DFT-LDA gives the (010) facet of orthorhombic Cu2GeSe3 (11.9 Å film) a WF of 5.10 eV.
GGA-PBEsol predicts that the (111) facet of Co (space group Fm-3m, #225) (22.0 Å film) has a WF of 5.18 eV. When Co (fcc, Fm-3m) is measured, the work function is 5 eV.
vdW-DF-cx predicts that the (110) facet of AlGaTi2 (space group Pmmm, #47) (4.6 Å film) has a WF of 4.10 eV.
GGA-PBEsol gives the (0001) facet of Nb3S4 (space group P63/m, #176) (5.0 Å film) a WF of 4.33 eV.
r²SCAN+rVV10 predicts that an atomically thin sheet of MoTiTe4 (space group Pmn21, #31) (2 layers) (remark: doubtful) has a WF of 5.15 eV.
DFT-LDA predicts that a sheet of GeIn2Te4 (space group R3m) (2 layers) (remark: doubtful) has a WF of 5.32 eV.
GGA-PBE predicts that the (001) facet of NbTi2CN2 (space group Immm, #71) (13.7 Å film) has a WF of 3.08 eV.
HSE03 predicts that an atomically thin sheet of C (space group R-3m, #166) (1 layer) (remark: doubtful) has a WF of 4.29 eV. Experimentally, C (graphene, P63/mmc) has a work function of 4.34 eV (monolayer, film).
DFT-LDA gives the (110) surface of Fe2CoNi (space group P4/mmm) (3.4 Å film) a WF of 5.12 eV.
GGA-PBE predicts that the (010) facet of PdPtGeSi (space group Pmc21, #26) (18.5 Å film) has a WF of 4.67 eV.
DFT-LDA gives a thin (100)-oriented layer of WTa (about 10 Å thick) a WF of 4.27 eV.
WC gives the (001) facet of C54 TiSi2 (space group Fddd, #70) (10.7 Å film) a WF of 3.76 eV. When TiSi2 (Fddd) is measured, the work function is 3.95 eV.
r²SCAN predicts that a sheet of ZrSnS2Te2 (remark: doubtful) has a WF of 5.44 eV.
optB88-vdW gives the (100) facet of Te (space group Cmmm, #65) (4.5 Å film) a WF of 4.65 eV. Experimentally, Te (P3121) has a work function of 5 eV (photoelectric).
DFT-LDA gives the (001) facet of ZnSb2 (space group Pa-3, #205) (9.8 Å film) a WF of 4.27 eV.
PBE+D3(BJ) predicts that an atomically thin sheet of Pt4Se5STe2 (remark: doubtful) has a WF of 4.49 eV.
GGA-PBEsol predicts that a thin (110)-oriented layer of AlLi (about 11 Å thick, with Zn for the outermost Li) has a WF of 4.31 eV.
GGA-PBEsol predicts that the (100) facet of Ir2RuSi6 (space group I4/mmm, #139) (7.9 Å film) has a WF of 4.93 eV.
r²SCAN predicts that the (100) facet of AgIrSi2 (space group Pmn21, #31) (7.1 Å film) (remark: doubtful) has a WF of 4.70 eV.
GGA-PBEsol gives the (010) facet of NiPtSi2 (space group Pmc21, #26) (5.8 Å film) a WF of 4.80 eV.
r²SCAN gives the (010) facet of Nb2TaC3 (space group Immm, #71) (4.5 Å film) a WF of 3.22 eV.
DFT-LDA gives an atomically thin sheet of GaCuI4 (space group C2/m, #12) (1 layer) a WF of 4.92 eV.
revPBE predicts that the (100) facet of Cu2NCl (space group C2, #5) (7.1 Å film) has a WF of 5.34 eV.
BLYP gives the (101) facet of NiCoSi4 (space group P4/mmm, #123) (12.3 Å film) a WF of 4.44 eV.
r²SCAN gives the (010) facet of Hf2CN (space group C2/m, #12) (8.1 Å film) a WF of 3.11 eV.
DFT-LDA gives the (100) facet of NiIr2Si6 (space group Immm, #71) (7.8 Å film) a WF of 5.13 eV.
DFT-LDA gives the (100) surface of TiMoN (space group I-4m2) (6.4 Å film) a WF of 4.19 eV.
r²SCAN predicts that the (11-20) facet of Si2CGe (space group R3m, #160) (5.1 Å film) has a WF of 4.98 eV.
WC predicts that the (010) facet of ZnPdSr2Si6 (space group Cm, #8) (4.4 Å film) has a WF of 3.67 eV.
GGA-PBE gives the (11-20) facet of Sr2Ag2AsPb (space group P-6m2, #187) (4.7 Å film) a WF of 3.61 eV.
r²SCAN gives the (10-10) facet of SiAl2 (space group P-3m1, #164) (22.2 Å film) a WF of 4.26 eV.
GGA-PBEsol gives the (100) facet of WTaO4 (space group Cmmm, #65) (10.5 Å film) a WF of 4.30 eV.